Computed values

Task: estimate the PBE result for K2Au2TeSe in Pmmn.
Answer: calculated electronic band gap 0.00 eV

Task: estimate the r2SCAN+U result for VBa<sub>2</sub>Si<sub>2</sub>O<sub>7</sub>I in P4bm, #100.
Answer: magnetic moment 0.00 Bohr magnetons per atom

Q: What does r2SCAN+rVV10 give for ordered ThSe<sub>1.5</sub>S<sub>0.5</sub> in P2<sub>1</sub>, #4?
A: The ΔE<sub>f</sub> is -2.06 eV/atom.

Task: estimate the HSE06+D3 result for LuBi3O4Se2 in Amm2.
Answer: atomic volume 17.2 A^3/atom

Task: estimate the r2SCAN result for Os<sub>2</sub>MnV in Fm-3m, #225.
Answer: crystal density 14.88 g/cm³, cohesive energy (E<sub>coh</sub>) 6.27 eV/atom and DOS(E<sub>F</sub>) 0.477 per eV per atom

Task: estimate the r2SCAN+rVV10 result for Be<sub>2</sub>SiF<sub>8</sub> in P-3m1, #164.
Answer: crystal density 3.30 g/cm³ and cohesive energy (E<sub>coh</sub>) 5.06 eV/atom

Q: What does r2SCAN give for AlBe<sub>2</sub>B in Cmcm, #63?
A: The ΔE<sub>f</sub> is 0.06 eV/atom.

Q: What does r2SCAN+rVV10 give for Tl4CdI6 in P4/mnc?
A: The atomic volume is 36.5 A^3/atom.
Experimentally, Tl4CdI6 (P4/mnc) has a volume of 37.19 Å³/atom (293 K, diffraction).